Computed values

BaPtSn3 in Fmm2
functional: DFT-HSE06
calculated energy gap: 0.00 eV

AgAlSiTe4 in I-4, #82
functional: DFT-HSE06
calculated energy gap: 1.97 eV

ordered Bi2S0.5Te2.5 in Cm, #8
functional: PBEsol+D3(BJ)
calculated energy gap: 0.46 eV

B4Nb3 in Immm, #71
functional: r2SCAN+rVV10
calculated energy gap: 0.00 eV
measured: band gap = 0 eV (metallic, no gap)

Cu8Ge(110) surface in I4/mmm, #139, 10.7 Å thick layer
functional: DFT-PBEsol
calculated energy gap: 0.00 eV

Pb4Se2SnTe3(010) surface in Imm2, #44, 6.3 Å thick layer
functional: HISS
calculated energy gap: 1.56 eV

barium nickelate in P63mc, #186
functional: DFT-HSE06
calculated energy gap: 3.15 eV

Ca3InN3(001) surface in Cmcm, #63, 10.0 Å thick layer
functional: DFT-HSE06
calculated energy gap: 1.12 eV

Mo6Nb2W(001) surface in C2/m, #12, 9.8 Å thick layer
functional: DFT-HSE06
calculated energy gap: 0.00 eV

TlZnCl3 in C2/m, (001) surface, 9.7 Å film
functional: DFT-HSE06
calculated energy gap: 5.31 eV

ordered Cd0.5Zn0.5S in Pna21, #33
functional: DFT-HSE06
calculated energy gap: 2.66 eV

In2SbTi5 in I4/mmm, #139
functional: WC
calculated energy gap: 0.00 eV

nickel molybdate(110) surface in Cmcm, #63, 14.1 Å thick layer
functional: DFT-HSE06
calculated energy gap: 3.06 eV
measured: bulk NiMoO4 (monoclinic alpha-NiMoO4, C2/m): band gap = 2.35 eV (powder, UV-Vis absorption)

NbIr8 in I4/mmm, (100) surface, 8.2 Å film
functional: DFT (LDA)
calculated energy gap: 0.00 eV

BiBrO2Sr in P21/m, #11
functional: DFT (LDA)
calculated energy gap: 3.48 eV

GeO2 in Pnma, (001) surface, 12.2 Å film
functional: DFT-PBEsol
calculated energy gap: 0.47 eV
measured: bulk GeO2 (rutile, P42/mnm): band gap = 4.68 eV